DFT results

formula & symmetry & case & observed & functional & remark & result \\
\hline
D022 TaAl3 & I4/mmm & Sn substituting for Ta, 1 in 9 & - & PBEsol & - & DOS near E_F (about ±0.4 eV) 0.300 states/eV per atom \\
Nb3CN2 & R32 & neutral N_C defect, calculated in a cell of 48 atoms & - & HSE12 & - & DOS near E_F (about ±0.4 eV) 0.261 states/eV per atom \\
Pd6NbTa & P-6m2 & - & - & r²SCAN & - & DOS near E_F (about ±0.4 eV) 0.479 states/eV per atom; G_H 89.06 GPa; E_VRH 235.4 GPa; mixing energy relative to NbPd3 and TaPd3 in the P63/mmc structure -0.918 meV atom⁻¹; VRH Poisson's ratio 0.322; speed of sound (longitudinal, polycrystalline) 5.225 km s⁻¹ \\
CaHf11Al4N4 & Cm & - & - & HSE06 & - & DOS near E_F (about ±0.4 eV) 0.376 states/eV per atom \\
AlIn2Mg9 & P4/mmm & neutral Mg_In defect, calculated in a cell of 48 atoms & - & PBEsol & - & DOS near E_F (about ±0.4 eV) 0.404 states/eV per atom \\
NbTaHf2O8 & Cmm2 & neutral Va_O defect (site 3 of 4), calculated in a cell of 24 atoms & - & r²SCAN & doubtful: the average over energy may be far from the value at the Fermi level itself, and can even change the other way & DOS near E_F (about ±0.4 eV) 0.317 states/eV per atom \\
MoNb5C3N3 & P3m1 & neutral Va_N defect (site 1 of 3), calculated in a cell of 48 atoms & - & r²SCAN & - & DOS near E_F (about ±0.4 eV) 0.371 states/eV per atom \\
Ni11Pt2CoMn2 & Pmmm & neutral Va_Mn defect (next to 12 Ni), calculated in a cell of 32 atoms & - & r²SCAN & - & DOS near E_F (about ±0.4 eV) 0.950 states/eV per atom; spin polarisation near the Fermi level -65.36 %; net spin magnetization integrated over the cell 33.16 μB; largest local magnetic moment (spin contribution) 3.774 μB \\
Zr6CN5 & C2/m & As_N defect (site 2 of 3), x_As = 6.67% & - & revTPSS & - & DOS near E_F (about ±0.4 eV) 0.306 states/eV per atom \\
ZrTaCoNi3 & R3m & - & - & BEEF-vdW & doubtful: the average over energy may be far from the value at the Fermi level itself, and can even change the other way & DOS near E_F (about ±0.4 eV) 1.230 states/eV per atom \\
NiPdPt2Co2 & P4mm & - & - & LDA (VWN) & - & DOS near E_F (about ±0.4 eV) 1.302 states/eV per atom; spin polarisation near the Fermi level -45.99 %; largest local magnetic moment (spin contribution) 1.867 μB \\
Al9Pd2Ba & P6/mmm & neutral Va_Al defect (2-fold site), calculated in a cell of 24 atoms & - & HSE06 & - & DOS near E_F (about ±0.4 eV) 0.194 states/eV per atom \\
CoNbP & P31m & neutral Va_P defect (9-fold site), calculated in a cell of 27 atoms & - & PBEsol & - & DOS near E_F (about ±0.4 eV) 0.716 states/eV per atom \\
AuAg7 & Fm-3m & neutral Au vacancy, 32-atom cell & - & r²SCAN & doubtful & DOS near E_F (about ±0.4 eV) 0.250 states/eV per atom \\
Ga3Pd2Ca3Ge & P31m & neutral Va_Ga defect, calculated in a cell of 27 atoms & - & HSE12s & - & DOS near E_F (about ±0.4 eV) 0.331 states/eV per atom \\
Al4NiRh3 & P4/mmm & neutral Al_Ni defect, calculated in a cell of 32 atoms & - & HSE06 & - & DOS near E_F (about ±0.4 eV) 0.219 states/eV per atom \\
V2Y2O7 & Fd-3m & - & - & r2SCAN+rVV10 & - & DOS near E_F (about ±0.4 eV) 0.232 states/eV per atom; spin polarisation near the Fermi level 99.96 %; largest local magnetic moment (spin contribution) 0.894 μB \\
GaRh2BaAs & I4mm & Hg_Ga defect, 1 out of 5 & - & HSE06 & - & DOS near E_F (about ±0.4 eV) 0.232 states/eV per atom \\
Nb6AlMg2C3 & Cm & - & - & HSE03 & - & DOS near E_F (about ±0.4 eV) 0.367 states/eV per atom; mixing energy relative to MgNb2C and AlNb2C in the R3m structure 0.568 meV atom⁻¹ \\
Al5Cu2 & R-3m & In_Al defect (next to 12 Al), 1 out of 35 & - & r2SCAN+rVV10 & - & DOS near E_F (about ±0.4 eV) 0.329 states/eV per atom \\
CuY2Mg2 & C2/c & neutral Va_Mg defect, calculated in a cell of 30 atoms & - & SG4 & - & DOS near E_F (about ±0.4 eV) 0.908 states/eV per atom \\
SnNi5 & R32 & neutral Va_Ni defect (next to 10 Ni and 2 Sn), calculated in a cell of 24 atoms & - & HSE12 & doubtful: the cells may be in different spin or electronic states, so their differences needn't come from the stated change & DOS near E_F (about ±0.4 eV) 0.224 states/eV per atom; spin polarisation near the Fermi level -14.54 %; net spin magnetization integrated over the cell 14.06 μB; largest local magnetic moment (spin contribution) 0.950 μB \\
Sn2Ir & Fm-3m & Ag_Sn defect, 1 out of 16 & - & r2SCAN+rVV10 & - & DOS near E_F (about ±0.4 eV) 0.455 states/eV per atom \\
Zr5ZnSb3 & P63/mcm & neutral Zr vacancy (8-fold site), 36-atom cell & - & r²SCAN & - & DOS near E_F (about ±0.4 eV) 0.495 states/eV per atom \\
Sn2AgCu5Sb2 & Pm & - & - & optB88-vdW & - & DOS near E_F (about ±0.4 eV) 0.364 states/eV per atom \\
Al5CuMoW & P4/mmm & neutral Al_W defect, calculated in a cell of 32 atoms & - & PBEsol & - & DOS near E_F (about ±0.4 eV) 0.339 states/eV per atom \\
CrB4 & Immm & N substituting for B, 1 in 24 & - & LDA & - & DOS near E_F (about ±0.4 eV) 0.146 states/eV per atom \\
Cu3Co2Ti3 & P-62m & Pd_Cu defect, 1 out of 9 & - & r2SCAN+SOC & - & DOS near E_F (about ±0.4 eV) 0.617 states/eV per atom \\
DyPd2Pb & Fm-3m & - & - & PBEsol & - & DOS near E_F (about ±0.4 eV) 1.785 states/eV per atom; spin polarisation near the Fermi level -72.58 %; largest local magnetic moment (spin contribution) 4.651 μB \\
In5Pd11 & P2/m & neutral Va_Pd defect (site 6 of 7), calculated in a cell of 32 atoms & - & r2SCAN+SOC & - & DOS near E_F (about ±0.4 eV) 0.321 states/eV per atom \\
inverse trirutile V2WO6 & - & - & ordered moment = 0.9 μB (for V, neutron powder diffraction) & LDA & - & DOS near E_F (about ±0.4 eV) 0.569 states/eV per atom; spin polarisation near the Fermi level 60.77 %; largest local magnetic moment (spin contribution) 1.633 μB \\
AlInS2 & C2/m & - & - & WC & - & DOS near E_F (about ±0.4 eV) 0.077 states/eV per atom \\